Simulation summary

RhF3 (space group Pm-3m), nonmagnetic calculation by DFT-r2SCAN → calculated energy gap 0.00 eV
Bi23MoAs8Te24 (space group P1) by r2SCAN+rVV10 → ρ 7.69 g/cc, E_compound − E_competing phases 106 meV/atom, atomisation energy per atom 2.78 eV per atom
Ba2MoO3F4 (space group Cc) by DFT-r2SCAN → atomic volume 15.7 Å³/atom
Ti2Ta5Mo2Hg2B16 (space group R-3m) by DFT-r2SCAN → net magnetic moment μ 0.00 μ_B/atom
Na3Al2V3O12 (space group Ia-3d) by DFT-r2SCAN → formation enthalpy -2.72 eV per atom
Li2SnTeO6 (space group Pnn2), atoms: as cut by G0W0@r2SCAN → calculated Eg^QP (G₀W₀) 5.12 eV [experiment: band gap = 4.0 eV]
In2S3 (space group Cmc21) by DFT-HSE06 → calculated energy gap 2.22 eV [experiment: In2S3 (I41/amd): band gap = 2.1 eV]
MgHf4N2S4 (space group P2/m) by DFT-r2SCAN → net magnetic moment μ 0.00 μ_B/atom
W3Te2Se4 (space group C2/m) by r2SCAN+rVV10 (remark: another defect is cheaper) → formation energy E_f of the most favorable swap defect between two different elements 6.00 eV
Hf3Ge2B4 (space group P-3m1) by DFT-r2SCAN → modulus of elasticity in shear 122 GPa, Young's modulus (Y) 295 GPa
Nb3HC2O (space group P-3m1) by DFT-r2SCAN → formation enthalpy -0.98 eV per atom
V2O5 (space group Ama2) by DFT-r2SCAN → formation enthalpy -2.47 eV per atom [experiment: V2O5 (Pmmn): formation enthalpy = -1552 kJ/mol (298 K)]
SrZnO2 (space group Pnma), (101) surface by DFT-r2SCAN (remark: on (101), next to O and Sr) → Ea(H2(g) dissociative adsorption, this run's XC functional) 0.25 eV, dissociation barrier of adsorbed H2 with the functional used in this calculation 0.35 eV, saddle-point energy for dissociating H2 with the trial's exchange-correlation functional 0.25 eV, dissociative adsorption energy of H2 (adjacent fragments) with the functional used in this run 0.18 eV
Cs2LiPO4 (space group Pnma) by DFT-r2SCAN → weighted surface energy γ̄ (Wulff shape) 0.23 J m⁻², dominant facet family's share of the equilibrium crystal shape (ECS) area 54 %, flatness of the Wulff polyhedron 2.06, elongation of the Wulff shape 1.14, sphericity of the equilibrium crystal shape 0.77, energy of formation of a 5 nm nanocrystal -2.404 eV per atom
PdCu3Sb2 (space group P4mm), (001) surface, slab: large by RPBE → adsorption energy of atomic sulfur at the GGA-RPBE level 0.08 eV
BaZnSi (space group P-6m2) by DFT-PBEsol → modulus of elasticity in shear 33 GPa, Young's modulus (Y) 81 GPa
SeO2 (space group Pbca) by r2SCAN+rVV10 → atomic volume 14.0 Å³/atom [experiment: SeO2 (P42/mbc): volume = 14.75 Å³/atom (286 K, diffraction)]
Co12Pt17 (space group I-43m) by DFT-r2SCAN → formation enthalpy -0.08 eV per atom
LiMg2Zr2TaN6 (space group Fdd2) by DFT-r2SCAN → net magnetic moment μ 0.00 μ_B/atom
(010) NiSi3 surface (space group P2_1/m), nonmagnetic calculation by r2SCAN+rVV10 → work function φ 4.70 eV
Fe6GaAl (space group Cmmm) by DFT-r2SCAN → atomic volume 12.1 Å³/atom
Ac3Bi2 (space group R-3m) by optB86b-vdW → formation enthalpy -0.66 eV per atom
Si9O4N7 (space group P2_1) by DFT-r2SCAN → net magnetic moment μ 0.00 μ_B/atom
scheelite-type SrMoO4 (space group I4_1/a) by DFT-r2SCAN → ρ 4.69 g/cc, E_compound − E_competing phases -256 meV/atom, atomisation energy per atom 5.90 eV per atom [experiment: density = 4.662 g/cm³ (298 K)]
Zr3SiC2 (space group P6_3/mmc) by DFT-r2SCAN → modulus of elasticity in shear 121 GPa, Young's modulus (Y) 296 GPa
ScRhO3 (space group R-3), ion: Cu, by: interstitial, directions: 1 by r2SCAN (on a learned potential's structures, which DFT didn't relax again where its forces were small, with any size correction from that potential's own relaxations) → diffusion barrier of interstitial copper along the most favourable path 0.95 eV
Ba13In14OSe12 (space group Cm) by r2SCAN+rVV10 → ρ 5.59 g/cc, E_compound − E_competing phases 46 meV/atom, atomisation energy per atom 4.07 eV per atom, density of states at the Fermi level 0.15 per eV per atom
Pt2Cu (space group C2/m) by r2SCAN+rVV10 → atomic volume 14.0 Å³/atom
Cd2GaAlAs2S2 (space group P2_1) by G0W0 with spin-orbit coupling → calculated energy gap 2.12 eV
Ni3N (space group P6322) by DFT-r2SCAN → formation enthalpy 0.03 eV per atom
(20-21) Ho2ScHfRe6Os2 surface (space group P3m1) by DFT-PBEsol → surface energy per unit area 2.76 J m⁻²
LiMgGaP2 (space group Fdd2) by DFT-r2SCAN → Eb (hydrogenic donor) 36.1 meV, orbit radius of a donor electron in the hydrogenic model 16.8 angstrom, static permittivity εs in the screened Coulomb potential of a point charge 11.8